Computed values

With PBEsol, we obtain for ordered Hg₀.₂Zn₀.₈S₀.₆Se₀.₄ in I4̄m2, #119 a volume of 22 Å³/atom.

Measurements on RuSn2 (I4/mcm) find a volume of 19.37 Å³/atom (diffraction). Calculations on RuSn₂ in I4/mcm, #140 with HSE06 yield a volume of 19 Å³/atom.

As measured, unstrained Ba3In2O6 (I4/mmm) has a volume of 17.33 Å³/atom (diffraction). With PET-OMAD-S (machine-learned potential), we obtain for Ba₃In₂O₆ in I4/mmm, #139 (-1.5% uniaxial strain along [100]) a volume of 17 Å³/atom.

With r²SCAN, we obtain for Sc₄PdPt₃ in R3̄m, #166 a volume of 18 Å³/atom.

Calculations on ordered TiMo₀.₅W₀.₅PtAl₅ in Fmm2, #42 (at 5 GPa) with PBEsol yield a volume of 15 Å³/atom.

With HSE06+D3(BJ), we obtain for Zr2I5F in Amm2 a volume of 35 Å³/atom.

Experiment gives unstrained Tl2O (R-3m) a volume of 22.51 Å³/atom (diffraction). Calculations on Tl₂O in R3̄m, #166 (+1.5% uniaxial strain along [11-20]) with rev-vdW-DF2 yield a volume of 23 Å³/atom.

Calculations on ordered Hf₀.₅Ti₀.₅Zr₂Sn₂ in P4/m, #83 with PET-OMat-S (machine-learned potential) yield a volume of 22 Å³/atom.

Calculations on C₅H₃Cl₂HgI₂P in C2/c, #15 with LDA yield a volume of 19 Å³/atom.

Calculations on MoCo₄Al₅ in P4/mmm, #123 (-2% biaxial strain in the (100) plane) with PBEsol yield a volume of 12 Å³/atom.

Calculations on Pt₂CuZn in I4/mmm, #139 with PBEsol yield a volume of 14 Å³/atom.

Calculations on BaMn₂As₂ in I4/mmm, #139 (+1% biaxial strain in the (100) plane) with MACE-MPA-0 (machine-learned potential) yield a volume of 21 Å³/atom.

With r²SCAN, we obtain for Sr2In6Cd in P-3m1 a volume of 28 Å³/atom.

Calculations on Hf₂WS₂Se₄ in P3m1, #156 (-2.4% uniaxial strain along [1-100]) with rev-vdW-DF2 yield a volume of 23 Å³/atom.

Calculations on Mg2AgF5 in Cmcm with r2SCAN+D4 yield a volume of 12 Å³/atom.

Calculations on ordered Ge₀.₁₂₅Si₀.₈₇₅ in R3̄m, #166 with WC yield a volume of 21 Å³/atom.

Calculations on Zr₃Co₂Cu in Cmmm, #65 with optB88-vdW yield a volume of 16 Å³/atom.

Calculations on Hg₂Mg₅S₄Se₃ in R3m, #160 with PET-MAD-S 1.6+D3(BJ) (machine-learned potential) yield a volume of 25 Å³/atom.

Calculations on Rh₄AuMg₃ in I4₁/amd, #141 with PBEsol yield a volume of 15 Å³/atom.

As measured, unstrained ScSe (Fm-3m) has a volume of 20.09 Å³/atom (diffraction). Calculations on rocksalt ScSe in Fm3̄m, #225 (-4.5% biaxial strain in the (111) plane) with rSCAN yield a volume of 20 Å³/atom.

Calculations on TiNi₄Au in F4̄3m, #216 (at 10 GPa) with PBEsol yield a volume of 12 Å³/atom.

Calculations on Ta₅C₃P₂ in R3̄m, #166 (-3% uniaxial strain along [0001]) with PBEsol yield a volume of 13 Å³/atom.

In experiments on BiSeI (Pnma), the volume is 32.34 Å³/atom (293 K, diffraction). Calculations on BiSeI in P21/m with rev-vdW-DF2 yield a volume of 36 Å³/atom.

With TM, we obtain for Pb₅HgS₃Te₃ in P3m1, #156 a volume of 29 Å³/atom.